How well do first-principles methods describe stillwellite (CeSiBO5) (P31)?

Volume. Measurements give 11.34 Å³/atom (diffraction) and 11.32 Å³/atom (diffraction). Calculations give 11.25 Å³/atom with r2SCAN+rVV10, 11.37 Å³/atom with r2SCAN+U, 11.32 Å³/atom with hybrid DFT (HSE06) and 11.35 Å³/atom with DFT (r2SCAN).

Density. In the lab it is 4.61 g/cm³ (stillwellite). Calculations give 4.73 g/cm³ with r2SCAN+U, 4.75 g/cm³ with hybrid DFT (HSE06), 4.78 g/cm³ with r2SCAN+rVV10 and 4.74 g/cm³ with DFT (r2SCAN).